First-principles data

Ti2Rh3 [I4/mmm], (001) surface, 14.9 Å film by PBEsol => work function 4.40 eV
bismuth vanadium tetraoxide (BiVO4) [C2] by r2SCAN => cell volume per atom 15.4 Å3/atom [measured: BiVO4 (Pbcn): volume 13.51 Å³/atom (diffraction)]
In3GaAl3P7 [Cm], neutral P vacancy (site 1 of 7), 42-atom cell by HSE06 => computed widest DOS gap near the Fermi level EF 0.291 eV, computed energy gap between occupied and unoccupied states 0.000 eV, maximum atom-resolved spin moment 0.107 μ_B
Ca2Au2AsSb [P3m1], neutral calcium vacancy (VCa) (site 1 of 2), 24-atom cell by PBEsol => average outward displacement of the defect's nearest neighbors -0.051 Å, largest displacement of a host atom 0.401 Å
Y3Zn2Si4 [C2/m], neutral antisite zinc on the silicon sublattice (ZnSi) (next to 1 Si and 2 Zn), 27-atom cell, from the pure elements by r2SCAN => formation energy E_f 0.63 eV
Ag3CuAl2, (110)-oriented film, about 9 Å thick (on the ordered crystal's own axes), with Ir for the outermost Ag by HISS (remark: doubtful) => N(E) within ~0.2 eV of EF 0.399 states/eV per atom
BeHgZnS3 [Imm2], (100) surface, 7.4 Å film by OFR2 (remark: doubtful: it includes the strain energy of another functional's geometry) => surface formation energy 0.42 J m-2
Y2CoAl [P4/mmm], (110) surface, 4.8 Å film by HSE06 (remark: doubtful) => work function 2.95 eV
manganese mononitride (MnN) [I4/mmm], lithium substitutional on manganese (LiMn), 1 in 16 by r2SCAN => N(E) within ~0.4 eV of EF 0.272 states/eV per atom, spin polarization around the Fermi energy 1.55 %, net spin magnetic moment per cell 4.178 μ_B, maximum atom-resolved spin moment 3.423 μ_B
LaNiSi2 [R-3m] by HSE06 => computed band gap 0.00 eV
RbGaPH [P3m1] by HSE06 => computed widest DOS gap near the Fermi level EF 2.569 eV, computed energy gap between occupied and unoccupied states 2.569 eV
Cd5HgS2Se4 [P3], antimony substitutional on sulfur (SbS) (next to 3 Cd and 1 Hg), 16.7% Sb by r2SCAN => net spin magnetic moment per cell 1 μ_B, maximum atom-resolved spin moment 0.234 μ_B